DFT results

crystal  space group  system  functional  remark  result  observed
ScGaO$_3$  R3c  (11$\bar{2}$0) slab, 10.3 Å thick film  LDA  doubtful: it includes the strain energy of another functional's geometry  specific surface energy 1.68 J/m2  -
MnTiO3  R3c  -  PBE  -  largest single-site spin moment (m$_{max}$) 4.267 μB  ordered moment 3.9 μB (for Mn, at 2 K, by neutron diffraction)
In2GaAlSb4  P3m1  neutral In vacancy (site 2 of 2), 32-atom cell, from the pure elements  PET-OMat-S (machine-learned potential)  -  formation enthalpy 1.97 eV  -
CaBe2Ge2-type LaNi$_2$As$_2$  -  -  PBE  -  a 4.273 Å; c-axis lattice parameter 9.487 Å  c = 9.47 Å (tetragonal CaBe2Ge2-type, diffraction)
MgGeO$_2$  Pnma  (001) slab, 5.0 Å thick film  LDA  -  EA 3.28 eV  -
Ca$_2$P  R$\bar{3}$m  (10$\bar{1}$1) slab, 14.2 Å thick film  PET-MAD-S 1.6 (machine-learned potential)  -  specific surface energy 0.67 J/m2  -
gold(I) bromide  -  nanosheet  AM05  -  EA 2.98 eV  -
Sc$_2$InAlO$_6$  R3  neutral Sc vacancy (site 2 of 2), 40-site supercell  PBE  -  total spin moment per cell 2.998 μB; largest single-site spin moment (m$_{max}$) 0.456 μB  -
Ag$_2$NiSn  Pmn2$_1$  (100) slab, 6.8 Å thick film  PBEsol  -  avg. NN distance r$_{NN}$ 2.712 Å; slab thickness d between the centres of the outermost atoms 4.853 Å; minimum distance between any two atoms 2.591 Å  -
calcium fluoride  Pmc2$_1$  (010) slab, 16.7 Å thick film  PET-MAD-S 1.6 (machine-learned potential)  -  specific surface energy 0.82 J/m2  CaF2 (phase not stated): surface energy 0.45 J/m² (78 K)
rock-salt barium selenide  Fm$\bar{3}$m  (001) slab, 9.8 Å thick film  PBEsol+SOC  -  EA 2.44 eV  BaSe (cubic, Fm-3m): electron affinity 0.95 eV (298 K)
CoNiSi$_4$  P4/mmm  substitutional Ag on the Ni site, sublattice concentration 1/4  PBEsol  -  electronic density of states near the Fermi level (within about 0.4 eV) 0.201 states/eV per atom  -
ordered Ge$_{0.25}$Si$_{0.75}$  P3m1  substitutional P on the Si site (next to 1 Ge and 3 Si), sublattice concentration 1/27  MACE-MPA-0 (machine-learned potential)  -  substitutional energy -0.05 eV  -
MgCd$_4$S$_4$Te  I$\bar{4}$m2  (100) slab, 8.6 Å thick film  PET-OMat-S+D3(BJ) (machine-learned potential)  -  specific surface energy 0.51 J/m2  -
ReRuB$_4$  P$\bar{6}$m2  neutral C interstitial defect, 24-site supercell  r²SCAN  -  displacement d$_{max}$ of the most displaced host atom 0.863 Å  -
ordered Mg$_{0.6}$Zn$_{0.4}$O  R$\bar{3}$m  substitutional N on the O site (site 1 of 3), sublattice concentration 1/20  r²SCAN  -  total spin moment per cell 1 μB; largest single-site spin moment (m$_{max}$) 0.495 μB  -
fluorite-type cobalt disilicide  -  substitutional Au on the Co site, sublattice concentration 1/8  PBEsol  -  a 5.377 Å; average distance from the dopant site to its 8 nearest neighbors 2.501 Å; ΔV$_{atom}$/V$_{atom}$ 4.079 %  -
β-lutetium pyrosilicate  -  (110) slab, 15.9 Å thick film  PBE  -  avg. NN distance r$_{NN}$ 1.739 Å; slab thickness d between the centres of the outermost atoms 14.87 Å; minimum distance between any two atoms 1.627 Å  -
CdGeBr6  R3  sheet, 2 layers  HSE06@PBE  -  calculated electronic band gap 2.50 eV  -
Zr$_8$S$_8$Te$_5$Se$_3$  -  nanosheet  PBE  -  calculated electronic band gap 0.00 eV  -
Au$_3$AgIn  P3m1  (11$\bar{2}$0) slab, 9.2 Å thick film  PBE  -  electronic density of states near the Fermi level (within about 0.2 eV) 0.364 states/eV per atom  -
In$_2$AlAsSb$_2$  P3m1  (11$\bar{2}$0) slab, 9.0 Å thick film  PBE  -  avg. NN distance r$_{NN}$ 2.664 Å; slab thickness d between the centres of the outermost atoms 7.760 Å; minimum distance between any two atoms 2.442 Å  -
RuSi2  Fm-3m  -  PBE  -  electronic density of states near the Fermi level (within about 0.4 eV) 0.630 states/eV per atom; highest phonon frequency at q = 0 for the cell used in the calculation 286.0 cm-1  -
Nb$_2$CSn MAX phase  P6$_3$/mmc  neutral antisite Nb on the Sn sublattice, 32-site supercell  PBEsol  -  electronic density of states near the Fermi level (within about 0.4 eV) 0.505 states/eV per atom  -
W$_2$MoS$_3$Se$_3$  -  nanosheet  r²SCAN  doubtful  EA 3.81 eV  -
Sc2AlInN4  Pmmm  -  r²SCAN  -  calculated electronic band gap 1.28 eV  -
BaCaSi4  C2221  (110) surface, 19.5 Å film  PET-OMAD-S (machine-learned potential)  -  specific surface energy 0.65 J/m2  -
InGa$_2$PAs$_2$  I$\bar{4}$m2  -  PET-OMat-S (machine-learned potential)  -  lowest zone-centre optic mode frequency (negative when imaginary) 56.14 cm-1  -
TiRuSi  -  (001) thin film, thickness: approx. 7 Å, indexing: ordered cell  LDA  -  work function Φ 3.94 eV  -
TiV2NbO8  Pmmm  -  PBE+U  -  electronic density of states near the Fermi level (within about 0.4 eV) 0.218 states/eV per atom; spin polarization P close to the Fermi level 72.84 %; largest single-site spin moment (m$_{max}$) 1.495 μB  -
Mn$_2$CoNi  P4/mmm  (110) slab, 8.1 Å thick film  PBEsol  -  electronic density of states near the Fermi level (within about 0.2 eV) 1.179 states/eV per atom; spin polarization P close to the Fermi level 36.06 %; largest single-site spin moment (m$_{max}$) 3.277 μB  -
Ta$_2$PdS$_6$  C2/m  nanosheet, 1 layer thick  rev-vdW-DF2  -  electronic density of states near the Fermi level (within about 0.2 eV) 0.158 states/eV per atom  -